## RbY2TlSe4 [P-6m2], +1% biaxial strain in the (11-20) plane
LAK results
remark: doubtful
electron effective mass: 0.77 m0

## orthorhombic CrFeIr2 [Pmmm], (001) in-plane biaxial strain of +1%
PBEsol results
remark: doubtful
total magnetic moment per atom: 0.50 Bohr magnetons per atom

## trigonal TaMo2CN2 [P3m1]
r2SCAN results
ΔE_f: -0.62 eV atom⁻¹

## monoclinic C7H6N2 [P21], at 1 GPa
HSE06+D3 results
mean atomic volume: 8.9 Å^3/atom
measured: C7H6N2 (P21) at ambient pressure: volume = 9.55 Å³/atom (110 K, diffraction)

## Zr2O [P-3m1]
HSE06 results
ΔE_f: -1.87 eV atom⁻¹

## Ti3TaMn4 [C2/m]
r2SCAN results
mean atomic volume: 13.3 Å^3/atom

## In2TeS4 [C2/m]
HSE06+D3 results
K_0: 13 GPa

## orthorhombic Cu2ZnSnS4 [Ama2]
HSE06 results
calculated energy band gap: 0.00 eV

## cubic VCo2Pb [Fm-3m]
HSE06 results
remark: doubtful: the cell isn't fully relaxed
mean density of states in a window of roughly ±0.2 eV centred on E_F: 0.616 states/eV per atom
spin polarization near E_F: -55.64 %
maximum site-projected spin moment: 1.539 μ_B

## tetragonal CsRb3Pd2H8 [P-4], at 1 GPa
HSE06 results
length of lattice vector a: 5.867 Å
unit cell dimension c: 8.506 Å
ρ_calc: 3.461 g/cm^3
mean NN distance: 2.019 Å
smallest first-neighbour distance of cesium: 2.983 Å
longest Cs–neighbour distance in the first coordination sphere: 3.107 Å

## tetragonal BiGa2AlN4 [I-4]
r2SCAN results
remark: doubtful: the cell is unstable against strain in DFT
stiffness matrix element C11: 233.2 GPa
stiffness matrix element C12: 126.5 GPa
stiffness matrix element C13: 132.1 GPa
stiffness matrix element C33: 202.2 GPa
stiffness matrix element C44: -12.27 GPa

## MgMnRh2 [Fm-3m], on the lattice of MgTaRh2
PBEsol+DMFT results
largest local d moment surviving at long times in the paramagnet: 3.931 μ_B
largest instantaneous d-shell magnetic moment: 4.041 μ_B